DFT results

Task: estimate the DFT-PBEsol result for CdMgZnSSe2 in Cc (+1.5% uniaxial deformation along [010]).
Answer: volume 24 Å³/atom

Task: estimate the DFT-r2SCAN result for Sc2Se3 in Immm.
Answer: longest distance from Sc to its first shell of neighbours 2.708 Å

Q: What does vdW-DF-cx give for monoclinic Cu2GeS3 in Cc?
A: The theoretical band gap is 0.2 eV.
In experiments on Cu2GeS3 (Cc), the band gap is 1.59 eV (exciton photoluminescence).

Q: What does mBEEF give for ThCr2Si2-type BaNi2As2 (remark: doubtful: it includes the strain energy of another functional's geometry)?
A: The energy of formation is -0.7 eV/atom.

Q: What does r2SCAN+rVV10 give for CoAlGe in P4/nmm?
A: The density of states within about 0.2 eV of the Fermi level is 0.327 states/eV per atom, the spin polarisation near the Fermi level is 21.35 % and the largest spin moment on one atom is 0.653 μB.

Q: What does r2SCAN+D3(BJ) give for Ta2Se in P4/nmm (+3% (001) biaxial strain, out-of-plane dimension fixed)?
A: The mean distance to the nearest neighbour is 2.738 Å, the shortest distance from Se to its first shell of neighbours is 2.717 Å and the longest distance from Se to its first shell of neighbours is 2.781 Å.

Q: What does EAM (force field) give for L10 NiFe (+3% uniaxial deformation along [100])?
A: The energy relative to the unstrained cell is 5.066 meV/atom and the uniaxial stress, positive in tension is 4.467 GPa.

Q: What does r2SCAN+D3(BJ)-ATM give for Fr5CuO2Te in P4/mmm (-1% biaxial strain in the (110) plane)?
A: The volume is 39 Å³/atom.

Q: What does DFT-PBEsol give for MoZnB4 in Immm (remark: without LO-TO splitting)?
A: The top optical phonon is 914 cm-1.

Q: What does MACE-MPA-0 (machine-learned potential) give for CuNi2Si in P4/mmm?
A: The energy of formation is -0.3 eV/atom.

Task: estimate the DFT-r2SCAN result for alpha-Sr2VO4 in I4/mmm (+3% biaxial strain in the (001) plane).
Answer: lattice constant a 3.907 Å, density 5.104 g/cm³, mean distance to the nearest neighbour 2.097 Å and longest distance from Sr to its first shell of neighbours 2.768 Å
As measured, unstrained Sr2VO4 (tetragonal K2NiF4-type, I4/mmm) has a = 3.835, c = 12.565 Å (ceramic, powder diffraction).

Q: What does DFT-PBEsol give for GdGeO in C2/m (remark: doubtful)?
A: The hole mass (harmonic mean over directions) is 0.183 m_e.

Q: What does r2SCAN+SOC give for PdCu4 in I4/m (+2.25% [001] uniaxial strain, lateral dimensions fixed)?
A: The density of states within about 0.2 eV of the Fermi level is 0.313 states/eV per atom, the energy relative to the unstrained cell is 3.788 meV/atom and the uniaxial stress, positive in tension is 4.305 GPa.

Task: estimate the PET-OMat-S+D3(BJ) (machine-learned potential) result for MgSc2Se4 in R-3m.
Answer: volume 27 Å³/atom

Q: What does r2SCAN0 give for Cu3Au3As2 in Fmmm (remark: doubtful: it includes the strain energy of another functional's geometry)?
A: The energy of mixing from Cu3As and Au3As in the Pm-3m structure is -6.608 meV/atom.

Q: What does DFT-HSE06 give for CaBi2HfO6 in R3 ((0001) in-plane biaxial strain of -3.6%) (remark: without LO-TO splitting)?
A: The top optical phonon is 686 cm-1.

Q: What does DFT-HSE06 give for NiAl3 in C2/m (+2% uniaxial strain along [100]) (remark: doubtful: it relaxed to a cell whose proportions differ from the given one's by over 8%)?
A: The volume is 14 Å³/atom.

Q: What does PET-OMAD-S (machine-learned potential) give for TiIrRuCu in Pmmm?
A: The bulk modulus is 232 GPa.

Q: What does SevenNet-0 (machine-learned potential) give for V4ZnInN2 in P-6m2?
A: The elastic constant C44 is 35.52 GPa, the Poisson's ratio (Hill average) is 0.379, the longitudinal speed of sound in a polycrystal is 4.955 km/s, the transverse speed of sound in a polycrystal is 2.190 km/s and the elastic Debye temperature is 316.8 K.

Q: What does EAM (force field) give for CoCuNi2 in P2/m?
A: The shear modulus (Hill average) is 75.54 GPa, the Young's modulus (Hill average) is 197.1 GPa, the highest zone-centre vibration of the computed cell is 314.9 cm⁻¹, the energy of mixing from CoNi3 and CoCu3 in the R-3m structure is 13.30 meV/atom, the Poisson's ratio (Hill average) is 0.304 and the longitudinal speed of sound in a polycrystal is 5.489 km/s.

Q: What does SCAN give for BaSrCdSb2 in Cm (remark: doubtful: it includes the strain energy of another functional's geometry)?
A: The energy of mixing from Ba2CdSb2 and Sr2CdSb2 in the Cmc21 structure is 4.868 meV/atom.

Q: What does SOGGA give for Y2GeS in R-3m?
A: The density of states within about 0.4 eV of the Fermi level is 0.325 states/eV per atom.

Q: What does DFT (LDA) give for AuAlS2 in Pccm?
A: The mean electron mass is 0.35 m_e.

Q: What does rVV10 give for InSb3STeSe4 in Cm?
A: The highest zone-centre vibration of the computed cell is 205.2 cm⁻¹ and the energy of mixing from InSb3STe5 and InSb3SSe5 in the Cm structure is -0.048 meV/atom.

Task: estimate the DFT-r2SCAN result for Au3Pd2In in P-6m2.
Answer: density of states within about 0.2 eV of the Fermi level 0.372 states/eV per atom

Task: estimate the DFT-PBEsol result for Zn2Mg2SeTe3 in R3m (+2% uniaxial deformation along [11-20]) (remark: without LO-TO splitting).
Answer: top optical phonon 286 cm-1

Task: estimate the DFT (LDA) result for Y3BiO2S4 in Cm (remark: doubtful: it includes the strain energy of another functional's geometry).
Answer: energy of mixing from Bi2OS2 and Y2OS2 in the Ibam structure 5.478 meV/atom

Task: estimate the rVV10 result for Cu2VTeS3 in Cm ((001) in-plane biaxial strain of +0.75%).
Answer: lowest optical phonon at the zone centre (negative if imaginary) 72.46 cm⁻¹

Task: estimate the DFT-r2SCAN result for In2BiSb in P-4m2.
Answer: density 6.313 g/cm³, mean distance to the nearest neighbour 2.869 Å, mean distance from Sb to its 4 nearest neighbours 2.857 Å and mean distance from Bi to its 4 nearest neighbours 2.908 Å

Q: What does MS0 give for ScVO4 in Cmcm?
A: The volume is 13 Å³/atom.
When ScVO4 (I41/amd) is measured, the volume is 11.79 Å³/atom (296 K, diffraction).

Task: estimate the r2SCAN+SOC result for Mg2Pd3Ga in P-3m1.
Answer: density of states within about 0.2 eV of the Fermi level 0.371 states/eV per atom

Q: What does SCAN+rVV10 give for HgS in C2?
A: The volume is 25 Å³/atom.
In the lab, HgS (F-43m) shows a volume of 25.05 Å³/atom (diffraction).